First-principles data

HSE06 hybrid DFT gives InScTe3 in R3m a calculated least direct gap of 1.27 eV and a calculated band gap with spin-orbit coupling of 0.81 eV.
HSE06+D3 predicts that Mg2PN3 in Cmc21 has a calculated least direct gap of 5.89 eV, a density of 3.23 g/cm³ and an energy above competing phases of -260 meV/atom.
HSE06 hybrid DFT predicts that AgHg2GaTe4 in I-42m has a calculated least direct gap of 0.60 eV and a calculated band gap with spin-orbit coupling of 0.32 eV.
r2SCAN meta-GGA gives AlZnAsSe in Pmm2 a calculated least direct gap of 1.55 eV.
HSE06 hybrid DFT predicts that As2Te2S in P2_1/c has a calculated least direct gap of 1.60 eV.
HSE06 hybrid DFT predicts that AuSbSO2F6 in P2_1/c has a calculated least direct gap of 2.90 eV.
In the lab, InP (F-43m) shows a band gap of 1.34 eV (zincblende, 300 K, direct). HSE06 hybrid DFT predicts that zinc-blende InP in F-43m has a calculated least direct gap of 1.42 eV.
HSE06 hybrid DFT predicts that hexagonal GeSb4Te7 in P-3m1 has a calculated least direct gap of 0.54 eV.
As measured, BaSnO3 (Pm-3m) has a smallest direct gap of 3.1 eV (cubic perovskite, single crystal, optical transmission). r2SCAN meta-GGA predicts that cubic BaSnO3 in Pm-3m has a calculated least direct gap of 2.05 eV.
HSE06 hybrid DFT predicts that cadmium diarsenide in Pna2_1 has a calculated least direct gap of 1.65 eV.
HSE06 hybrid DFT gives Hg3SeS2 in C2 a calculated least direct gap of 1.80 eV and a calculated band gap with spin-orbit coupling of 1.78 eV.
HSE06 hybrid DFT predicts that PtC8S4F12 in P21/c has a calculated least direct gap of 1.50 eV and a calculated band gap with spin-orbit coupling of 1.54 eV.